{"formula": "WMo5", "sg": "P2/m", "xc": "PBEsol", "volume [Å³/atom]": 15}
{"formula": "indium(II) telluride", "sg": "P-6m2", "case": "+0.75% biaxial strain parallel to (0001)", "measured": "unstrained InTe (Fm-3m): volume = 29.22 Å³/atom (diffraction)", "xc": "PBE+D4", "volume [Å³/atom]": 36}